indium phosphide, +1% biaxial strain in the (001) plane
functional: HSE06@PBE
calculated smallest direct gap: 0.951 eV
experiment: unstrained InP (cubic (-43m), F-43m): band gap 1.35 eV

WMoO6, ultrathin sheet, -2% uniaxial strain in its plane, at right angles to a shortest lattice vector
functional: HSE06@PBE
calculated smallest direct gap: 3.267 eV

Ti2N2O [Cmc21]
functional: PBE0
calculated smallest direct gap: 4.085 eV

zinc-blende scandium nitride [No. 216]
functional: GW (G0W0@PBE)
calculated smallest direct gap: 3.450 eV
experiment: ScN (rock-salt, Fm-3m): smallest direct gap 2.1 eV

GeSi3 [No. 115]
functional: GGA-PBE
calculated smallest direct gap: 0.677 eV

NbMnCoAl [No. 216]
functional: GGA-PBE
remark: doubtful: the gap is so narrow that the bands may be crossed or inverted
calculated smallest direct gap: 0.142 eV

CsLi3O2 [No. 164]
functional: HSE06+D3(BJ)
calculated smallest direct gap: 3.379 eV

Cd2SSe [No. 24], +2% biaxial strain in the (001) plane
functional: GGA-PBEsol
calculated smallest direct gap: 0.591 eV

Bi2O2Se [I4/mmm], +4.5% shear strain between [100] and [001]
functional: HSE06 hybrid DFT
calculated smallest direct gap: 1.975 eV

CsLaO2 [P4mm]
functional: HSE06@PBE
calculated smallest direct gap: 2.899 eV

bismuth selenoiodide [No. 62]
functional: HSE06@PBE
calculated smallest direct gap: 2.181 eV
experiment: BiSeI (Pnma): smallest direct gap 1.39 eV (film, room-temperature photoluminescence peak)

LiCaInF6 [No. 163]
functional: GGA-PBE
calculated smallest direct gap: 5.533 eV